Simulation summary

| compound | measured | theory | calculated G₀W₀ quasiparticle band gap [eV] |
|---|---|---|---|
| beta-K2SO4-type barium orthosilicate | - | G₀W₀@r2SCAN | 7.52 |
| zircon scandium vanadate | optical gap 3.49 eV (77 K, lowest band of the luminescence excitation spectrum) | G₀W₀@r2SCAN | 4.69 |